First-principles data

Compound	Symmetry	System	Theory	Remark	Result	expt.
chalcocyanite (cupric sulfate)	-	-	r²SCAN0	in its own antiferromagnetic order	magnetic moment per atom 0.0 μB per atom	-
BaHgSe2	Pmc21	-	rVV10	-	calculated direct band gap 0.81 eV	band gap 1.56 eV (optical diffuse reflectance spectroscopy)
monoclinic Ga4SnSe7	Pc, No. 7	-	HSE06, corrected for spin-orbit coupling	-	enthalpy of formation -0.7 eV per atom	-
orthorhombic CsYCdSe3	Cmcm, No. 63	-	HSEsol	-	lattice constant a 4.227 Å; lattice constant b 15.889 Å; cell parameter along the c axis 11.013 Å	a = 4.239, b = 15.819, c = 11.064 Å (153 K, diffraction, on the paper's own axes)
rock-salt lead monoselenide	-	structure relaxed with r2SCAN+rVV10	r²SCAN0	-	calculated direct band gap 1.49 eV	smallest direct gap 0.29 eV (rocksalt, 300 K)
bowieite (dirhodium trisulfide)	-	-	PET-OMATPES (a learned potential that was trained on r²SCAN), at its own relaxed structure and not DFT's	-	volume 16 Å³ per atom	volume 15.54 Å³/atom (diffraction)
tetragonal NaAlGe	P4/nmm, No. 129	-	BLYP	-	sound velocity, longitudinal 4.23 km s⁻¹; transverse speed of sound 2.34 km s⁻¹; θD 272 K	-
β-pyrochlore RbOs2O6	-	-	r²SCAN+rVV10	-	volume 14 Å³ per atom	volume 14.37 Å³/atom (300 K, diffraction)
rock-salt chromium(III) nitride	Fm-3m, No. 225	-	r²SCANh	-	site-resolved spin magnetic moment of Cr 2.41 μ_B	ordered moment 2.4 μB (for Cr, in the orthorhombic phase below the Néel point, by neutron diffraction)
NaCl-type stannous telluride	-	-	PBE	-	lattice constant a 6.407 Å	a = 6.313 Å (300 K)
hcp elemental cadmium	-	-	RPBE	-	rigidity modulus μ of the isotropic aggregate 8.56 GPa; polycrystalline elastic modulus E 23.5 GPa; ν_iso 0.374; elastic stiffness constant C11 54.8 GPa; elastic stiffness constant C12 35.8 GPa; elastic stiffness constant C13 23.4 GPa	shear modulus 25.1 GPa, Young's modulus 63 GPa, Poisson's ratio 0.3 (293 K, isotropic solid), C11 121 GPa (hexagonal, single crystal, 293 K, isothermal), C12 40.4 GPa (hcp, single crystal, 298 K), C13 40.1 GPa (hcp, single crystal, 298 K)
orthorhombic BaLa2In2Se7	Pbam, No. 55	-	BEEF-vdW	-	enthalpy of formation -1.5 eV per atom	-
tetragonal YAu2	I4/mmm, No. 139	-	revPBE	-	enthalpy of formation -0.9 eV per atom	formation enthalpy -253.8 kJ/mol, or -0.8768 eV/atom (high-temperature direct synthesis calorimetry)
hexagonal Zn2Mo3O8	P63mc, No. 186	-	r²SCAN+D3	-	volume 11 Å³ per atom	volume 11.03 Å³/atom (293 K, diffraction)
orthorhombic CuSCN (cuprous thiocyanate)	Pbca, No. 61	-	rev-vdW-DF2	-	calculated direct band gap 2.30 eV	CuSCN (rhombohedral beta-CuSCN, R3m): smallest direct gap 3.84 eV (film, UV-vis absorption)
cubic barium zirconium oxide	Pm-3m, No. 221	r2SCAN-optimized structure	r²SCAN with independent particles and HSE06's gap, where absorption reaches 1 per μm	by direct transitions alone, 0.31 eV above the indirect gap	calculated optical band gap energy 5.00 eV	band gap 5.3 eV (cubic perovskite)